Computed values

When the (010) VO₂ surface [P-1] (10.0-Å-thick slab) is calculated with GGA-PBEsol, the calculated energy band gap is 0.00 eV. Measurements on bulk VO2 (P-1) find a band gap of 0.6 eV (infrared micro-reflectance and micro-ellipsometry). We ran r2SCAN meta-GGA on a neutral copper interstitial defect (Cuᵢ) in CdTiTeO₆ [P312] (27 atoms per supercell) and found that its maximum host-atom displacement is 0.252 angstrom. We ran HSE06 hybrid DFT on the (10-10) IrAl₂ surface [P-62m] (18.4-Å-thick slab) (remark: doubtful: it includes the strain energy of another functional's geometry) and found that its surface energy is 2.06 J m⁻². When a carbon dopant on a nitrogen site (C(N)) (site 1 of 3) in YSc₄N₅ [R-3m] (on 1 of 15 sublattice sites) is calculated with GGA-PBEsol, the ΔE_sub is 4.30 eV. When the (001) facet of spodumene (LiAlSi₂O₆) (7.4-Å-thick slab) is calculated with r2SCAN meta-GGA, the VBM depth below vacuum is 6.44 eV. When Hg substituting for Ag (site 1 of 3) in Y3Ag4InS8 [C2/m] (1 in 8) is calculated with GGA-PBEsol, the lattice parameter a is 13.83 angstrom, the lattice parameter b is 7.997 angstrom, the unit-cell parameter c is 8.767 angstrom, the mean dopant–neighbour distance over the 2 closest atoms is 2.376 angstrom and the change in average atomic volume is 0.714 %. We ran HSE06+D3(BJ) on a neutral Se-on-Pt antisite (site 3 of 3) in VPt3SSe7 [Pm] (24-atom cell) and found that its net spin magnetization integrated over the cell is 3.625 Bohr magnetons and its highest spin magnetic moment among all atomic sites is 1.810 Bohr magnetons. We ran DFT-LDA on a neutral barium monovacancy (V(Ba)) (site 1 of 2) in Ba₃Nb₂TiO₉ [P-3m1] (30-atom cell, chemical potentials of the pure elements) (remark: doubtful: it includes the strain energy of another functional's geometry) and found that its E_form is 4.41 eV. When HfZrMoZn [F-43m] is calculated with HSE06 hybrid DFT, the DOS within ~0.4 eV of E_F is 0.635 states/eV per atom. When the (110) Ti₂VCN₂ surface [I4/mmm] (8.3-Å-thick slab) is calculated with GGA-PBEsol, the surface energy is 1.56 J m⁻². When a neutral Pt-on-Ni antisite (site 1 of 3) in PtNi3O6 [R3] (40-atom cell) is calculated with GGA-PBEsol, the net spin magnetization integrated over the cell is 0.000 Bohr magnetons and the highest spin magnetic moment among all atomic sites is 1.307 Bohr magnetons. When Ir₂BiAsS₂ [P2₁] is calculated with GGA-PBEsol, the ε(0) is 25.0. We ran GGA-PBEsol on BaCaBi [P4/nmm] and found that its cell volume per atom is 37.6 Å3/atom. We ran HSE06 hybrid DFT on a tin dopant on a gallium site (Sn(Ga)) in Y₂ScGa₂ [P4/mbm] (on 1 of 12 sublattice sites) and found that its DOS within ~0.4 eV of E_F is 0.580 states/eV per atom. When RuSeTe [P2₁3] is calculated with MS0 (remark: doubtful: it includes the strain energy of another functional's geometry), the enthalpy of formation is -0.45 eV per atom. We ran r2SCAN+SOC on K2AgAuSeS [Cm] and found that its cell volume per atom is 26.2 Å3/atom.